Simulation summary

Within rev-vdW-DF2, Re2SSe3 [#156] (remark: doubtful: it relaxed to a cell whose proportions differ from the given one's by over 8%) is found to have a volume of 19.2 Å³/atom. Within r2SCAN, Nb2GaAl3 [#166] is found to have a volume of 15.6 Å³/atom. Within CHGNet 0.3.0 (machine-learned potential), BaAl2NbO6 [I-42m] (at 2 GPa) is found to have a volume of 11.0 Å³/atom. Zr2PdNi3In2 [#115] was studied in BLYP, where its volume equals 17.3 Å³/atom. Within HSE06, PbCd3S3Se [#160] (at 4 GPa) is found to have a volume of 26.7 Å³/atom. Within CHGNet 0.3.0 (machine-learned potential), MnP-type molybdenum monoarsenide (+1% biaxial strain in the (001) plane) is found to have a volume of 16.7 Å³/atom. silicon(IV) bromide [#217] (at 2 GPa) was studied in r²SCAN+D3(BJ), where its volume equals 32.2 Å³/atom. Experimentally, SiBr4 (P21/c) at ambient pressure has a volume of 33.91 Å³/atom (147 K, diffraction). Within HISS, NiTlS [#12] (remark: doubtful: it relaxed to a cell whose proportions differ from the given one's by over 8%) is found to have a volume of 21.8 Å³/atom.